Computed values

Formula  Symmetry  Case  Functional  Remark  Result  observed
Mn3Pt  No. 221  (311) slab, 5.4 Å slab  HSEsol  -  calculated VBM–CBM gap 0.00 eV  bulk Mn3Pt (cubic L1_2, Pm-3m): band gap = 0 eV (metallic, no gap)
Ti4ZnN2  Cmcm  neutral Zn-on-Ti antisite (14-fold site), 42-atom cell, from the pure elements  MACE-MPA-0 (machine-learned potential)  -  formation enthalpy 1.88 eV  -
La2AgAl7  No. 99  -  LDA  -  density of electronic states g(E) within roughly 0.4 eV on either side of the Fermi level 0.404 states/eV per atom  -
W6PdIr  Pm-3  -  PET-OMat-S (machine-learned potential)  -  G_VRH 85.74 GPa; VRH-averaged elastic modulus E 233.2 GPa; highest Γ-point phonon frequency of the simulation cell 241.9 cm^-1; ΔH_mix relative to W3Ir (Pm-3n) and W3Pd (Pm-3n) 4.395 meV atom⁻¹; isotropic Poisson ratio (VRH) 0.360; speed of sound (longitudinal, polycrystalline) 4.621 km s⁻¹  -
ScNi5Ga7  No. 5  neutral vacancy on the gallium sublattice (V_Ga) (next to 7 Ga, 6 Ni and 1 Sc), 26-atom supercell, elemental reference states  MACE-MPA-0 (machine-learned potential)  -  formation enthalpy 1.31 eV  -
Sr2SnTe3  No. 15  -  r2SCAN  -  hole eff. mass (directional harmonic avg.) 0.660 m_e  -
Y5S7  No. 12  neutral vacancy on the yttrium sublattice (V_Y) (site 3 of 3), S-rich limit, 36-atom supercell  LDA  doubtful: it includes the strain energy of another functional's geometry  formation enthalpy -1.11 eV  -
Y7Pd2Se2  No. 44  (010) slab, 22.7 Å slab  optB88-vdW  doubtful: it includes the strain energy of another functional's geometry  surface energy γ 1.58 J/m^2  -
Sn3S4Se2  -  sheet  SCAN  -  valence band maximum below the vacuum level 6.53 eV  -
AlB2  No. 191  arsenic replacing aluminum (As_Al), substitution level 1/18  HSE06  -  density of electronic states g(E) within roughly 0.4 eV on either side of the Fermi level 0.102 states/eV per atom  -
In4Al3P2As5  Cm  Ge substituting for P (next to 4 In), 1 in 6  LDA  -  calculated widest gap in the density of states around E_F 0.223 eV; calculated HOMO-LUMO energy gap ΔE_HL 0.000 eV  -
Al2GeTe  I-42d  -  MS-PBEl  doubtful: it includes the strain energy of another functional's geometry  ΔE_f -0.23 eV atom⁻¹  -
AuInSb  No. 156  neutral vacancy on the indium sublattice (V_In), 27-atom supercell, elemental reference states  optB86b-vdW  doubtful: it includes the strain energy of another functional's geometry  formation enthalpy 0.82 eV  -
Cs2NbSBr5  No. 107  neutral bromine antisite on the sulfur site (Br_S), supercell of 36 atoms  PBEsol+DMFT  -  largest screened d-shell local moment in the paramagnetic phase 0.989 μB; largest instantaneous d-shell magnetic moment 1.694 μB  -
Ca2Pt2Pd2P3  No. 119  neutral calcium antisite on the platinum site (Ca_Pt), 36-atom supercell, elemental reference states  OFR2  doubtful: it includes the strain energy of another functional's geometry  formation enthalpy 0.94 eV  -
VSnSe4  No. 10  -  HSE06+D3(BJ)  -  largest atomic spin magnetic moment 1.393 μB  -